Q: What does PBE give for rhombohedral Ni4AgCuSn2 intermetallic (No. 166) (-1.5% (10-10) biaxial strain)?
A: The lattice parameter a is 4.361 Å, the cell parameter along the c axis is 20.89 Å, the ρ is 9.514 g/cm³, the mean nearest-neighbor separation is 2.550 Å, the shortest Sn–neighbor distance in the first coordination shell is 2.548 Å and the distance from tin to the furthest atom in its first coordination sphere is 3.172 Å.

Q: What does LDA give for monoclinic ordered Sn0.25Ge0.75S0.25Se0.75 (No. 6) (P = 1 GPa)?
A: The harmonic average of the effective mass of holes over crystal directions is 0.292 m0.

Task: estimate the GFN1-xTB (tight binding) result for orthorhombic titanium molybdenum rhenium sulfide TiMo2ReS8 (No. 44) (+1% strain along [100], no Poisson relaxation) (remark: doubtful: it relaxed to a cell whose proportions differ from the given one's by over 8%).
Answer: electronic density of states near the Fermi level (within about 0.4 eV) 0.288 states/eV per atom, strain energy E_s 0.711 meV per atom and uniaxial normal stress (compression negative) 1.304 GPa

Q: What does PBE give for TiO2 (P3221) (+1.6% biaxial strain in the (0001) plane) (remark: doubtful)?
A: The softest optical mode frequency at q = 0 (negative if unstable) is 39.29 1/cm.

Task: estimate the PBE result for LaCuOSe (P4/nmm) (-1% biaxial strain in the (001) plane).
Answer: perpendicular strain ε_⊥ along the (001) normal 1.135 %

Task: estimate the PBE result for orthorhombic lead zirconium tin oxide Pb2ZrSnO6 (No. 25) (+0.5% (001) biaxial strain).
Answer: electron effective mass 0.46 m0

Q: What does PBEsol give for an atomically thin sheet of Cu2WS4 (copper tungsten sulfide) (+4% in-plane uniaxial strain perpendicular to the shortest lattice vector) (remark: without LO-TO splitting)?
A: The ω_max(Γ) is 452 1/cm.

Task: estimate the PET-OMAD-S (machine-learned potential) result for monoclinic ordered Sc0.6Al0.4N (No. 12) (-0.75% [100] uniaxial strain).
Answer: strain energy E_s 0.746 meV per atom and uniaxial normal stress (compression negative) -3.167 GPa

Task: estimate the PET-OMat-S (machine-learned potential) result for monoclinic Ge5C7 (No. 8) (P = 6 GPa).
Answer: atomic volume 12.0 A^3/atom

Q: What does Stillinger-Weber (force field) give for rhombohedral ordered HgSe0.4Te0.6 (No. 160)?
A: The atomic volume is 31.4 A^3/atom.

Task: estimate the PBEsol result for monoclinic ordered Hf0.25Ti0.75O2 (No. 8) (-3.6% (001) biaxial strain, out-of-plane dimension fixed).
Answer: harmonic average of the effective mass of holes over crystal directions 2.586 m0 and average of the two in-plane principal stresses (tension taken as positive) -17.44 GPa

Task: estimate the PBE result for BaCa2PbO (P4/mmm) (-0.5% biaxial strain in the (100) plane).
Answer: calculated E_g 0.00 eV

Task: estimate the HSE06@PBE result for tetragonal NaRbHI (No. 99) (+1% [001] uniaxial strain).
Answer: calculated smallest direct gap 4.594 eV

Q: What does r2SCAN give for hexagonal tungsten molybdenum nitride WMo2N3 (No. 194) (remark: doubtful: it includes the strain energy of another functional's geometry)?
A: The energy difference ΔE with respect to the P-3m1 ordered configuration is -0.302 meV per atom.

Q: What does MACE-MPA-0 (machine-learned potential) give for cubic calcium osmium hydride Ca2OsH6 (No. 225) (-1% (110) biaxial strain)?
A: The softest optical mode frequency at q = 0 (negative if unstable) is 141.0 1/cm.

Task: estimate the PET-OMat-S (machine-learned potential) result for rhombohedral scandium indium aluminum nitride Sc2In3Al2N7 (No. 160).
Answer: atomic volume 11.3 A^3/atom

Q: What does PBE give for Li2Sr2PAs (Pmm2)?
A: The transverse elastic wave velocity in the polycrystal is 2.842 km s⁻¹ and the θ_D^el is 326.6 K.

Task: estimate the PBEsol result for an atomically thin sheet of Sn3SSe5.
Answer: harmonic average of the effective mass of holes over crystal directions 0.386 m0

Q: What does PBE give for orthorhombic titanium ruthenium iridium oxide TiRuIr2O8 (No. 35) (-1.6% [010] uniaxial strain)?
A: The atomic volume is 10.8 A^3/atom.

Q: What does LDA give for tetragonal manganese nickel antimonide MnNi2Sb (No. 123) (P4/mmm-ordered, unlike-pair fraction 67%)?
A: The electronic density of states near the Fermi level (within about 0.4 eV) is 0.826 states/eV per atom, the spin polarization P close to the Fermi level is -26.89 %, the maximum local spin moment is 2.371 μB and the energy difference ΔE with respect to the Fm-3m ordered configuration is -1.248 meV per atom.

Q: What does LAK give for HfCrN2 (P-6m2) (on the lattice of HfTiN2) (remark: doubtful)?
A: The mean magnitude of the group velocity on the Fermi surface is 2.779 10⁵ m/s.

Task: estimate the PBE result for tetragonal SiWO5 (No. 107) (P = 3 GPa).
Answer: lattice parameter a 4.937 Å, cell parameter along the c axis 8.498 Å, ρ 4.681 g/cm³, mean nearest-neighbor separation 1.716 Å, shortest Si–neighbor distance in the first coordination shell 1.686 Å and distance from silicon to the furthest atom in its first coordination sphere 1.710 Å

Task: estimate the LDA result for MnCo3 (Pm-3m) (on the lattice of IrCo3) (remark: doubtful).
Answer: electronic density of states near the Fermi level (within about 0.2 eV) 1.451 states/eV per atom, mean magnitude of the group velocity on the Fermi surface 2.560 10⁵ m/s, spin polarization P close to the Fermi level 35.10 % and maximum local spin moment 2.254 μB
Experimentally, unstrained Co0.75Mn0.25 (alloy, Fm-3m) has an ordered moment of 0.6 μB (for Co, average moment).

Task: estimate the r2SCAN result for Ba2RuTaO6 (P4/mmm) (+3.6% biaxial strain in the (001) plane).
Answer: net spin moment 0.11 Bohr magnetons per atom